CdIn₂Se₂Te₂ [Aem2] was studied in MACE-MPA-0 (machine-learned potential), where its cell volume per atom equals 34 Å3/atom.

ordered Si₀.₅Ge₀.₅ [P3m1] was studied in PBEsol (remark: doubtful: the gap is so narrow that the bands may be inverted), where its orientationally averaged effective hole mass (harmonic average) equals 0.139 m_0.

trigonal Te (under biaxial strain of -1% in the (10-10) plane) was studied in HSE06, where its computed electronic band gap equals 0.4 eV. When unstrained Te (P3121) is measured, the band gap is 0.33 eV.

L12 Pd3Fe [Pm-3m] was studied in MACE-MPA-0 (machine-learned potential), where its ΔEf equals -0.1 eV atom⁻¹. When it is measured, the formation enthalpy is -63.99 kJ/mol (high-temperature direct synthesis calorimetry).

Within PBEsol, Ti₃MoSi₃Ge [Pmm2] (under biaxial strain of +1.2% in the (001) plane) is found to have a cell volume per atom of 15 Å3/atom.

Within MACE-MPA-0 (machine-learned potential), Pd₃NiSi₄ [R3] is found to have a GH of 26.73 GPa, a Hill Young's modulus EH of 75.35 GPa, an elastic stiffness constant C11 of 161.7 GPa, an elastic stiffness constant C12 of 120.4 GPa, an elastic stiffness constant C13 of 111.0 GPa and an elastic stiffness constant C33 of 256.2 GPa.

WGeSi [C2/m] was studied in PBEsol, where its ΔEf equals -0.2 eV atom⁻¹.

Within MS2, B1 PbSe is found to have a cell volume per atom of 29 Å3/atom. As measured, PbSe (Fm-3m) has a volume of 28.67 Å³/atom (298 K, diffraction).